{"compound": "cubic perovskite SrNbO3", "space_group": "Pm-3m", "method": "PET-OMAD-S (machine-learned potential)", "remark": "without LO-TO splitting", "top zone-centre optical mode [cm-1]": 612}
{"compound": "sphalerite (zinc sulphide)", "method": "DFT-LDA", "remark": "without LO-TO splitting", "top zone-centre optical mode [cm-1]": 298, "experimental value": "highest zone-centre phonon 277 cm⁻¹ (Raman scattering at room temperature)"}
{"compound": "trigonal Ge₅Si", "space_group": "P3m1, #156", "system": "ε_biax = +1% in the (0001) plane", "method": "DFT (PBEsol)", "remark": "without LO-TO splitting", "top zone-centre optical mode [cm-1]": 386}
{"compound": "Sr2LaIn", "space_group": "Fm-3m", "method": "DFT (PBEsol)", "remark": "without LO-TO splitting", "top zone-centre optical mode [cm-1]": 105}
{"compound": "Sr2BN2I", "space_group": "R-3m", "method": "DFT (PBEsol)", "remark": "without LO-TO splitting", "top zone-centre optical mode [cm-1]": 1717}
{"compound": "omega-tantalum", "method": "DFT (r2SCAN)", "remark": "without LO-TO splitting", "top zone-centre optical mode [cm-1]": 154}
{"compound": "cubic Fe₃In", "space_group": "Pm3̄m, #221", "system": "cell parameters taken from Pt₃In", "method": "PET-OMat-S (machine-learned potential)", "remark": "without LO-TO splitting", "top zone-centre optical mode [cm-1]": 173}
{"compound": "C", "space_group": "R-3m", "method": "DFT-LDA", "remark": "without LO-TO splitting", "top zone-centre optical mode [cm-1]": 1608, "experimental value": "C (diamond, Fd-3m): highest zone-centre phonon 1332 cm⁻¹ (single crystal, Raman)"}
{"compound": "orthorhombic SnGeS₂", "space_group": "Pmn2₁, #31", "method": "rVV10", "remark": "without LO-TO splitting", "top zone-centre optical mode [cm-1]": 295}
{"compound": "RbO3Cl", "space_group": "R3m", "system": "+1.6% uniaxial strain along [1-100]", "method": "DFT (PBE)", "remark": "without LO-TO splitting", "top zone-centre optical mode [cm-1]": 876}
{"compound": "trigonal ScGaN₂", "space_group": "P3m1, #156", "method": "DFT (PBEsol)", "remark": "without LO-TO splitting", "top zone-centre optical mode [cm-1]": 618}
{"compound": "rock salt hafnium nitride", "method": "PBE+rVV10L", "remark": "without LO-TO splitting", "top zone-centre optical mode [cm-1]": 495}
{"compound": "CeRu4P12", "space_group": "Im-3", "system": "at 4 GPa", "method": "DFT (r2SCAN)", "remark": "without LO-TO splitting", "top zone-centre optical mode [cm-1]": 436}
{"compound": "rhombohedral InAl₃O₆", "space_group": "R3, #146", "method": "SevenNet-l3i5+D3(BJ) (machine-learned potential)", "remark": "without LO-TO splitting", "top zone-centre optical mode [cm-1]": 712}
{"compound": "orthorhombic Sc₂GaN₃", "space_group": "Immm, #71", "system": "cell parameters taken from Sc₂AlN₃", "method": "PET-OMat-S (machine-learned potential)", "remark": "without LO-TO splitting", "top zone-centre optical mode [cm-1]": 614}
{"compound": "hexagonal SnGe", "space_group": "P6₃mc, #186", "system": "under uniaxial strain of +1.6% in the [112̄0] direction", "method": "GFN1-xTB (tight binding)", "remark": "without LO-TO splitting", "top zone-centre optical mode [cm-1]": 234}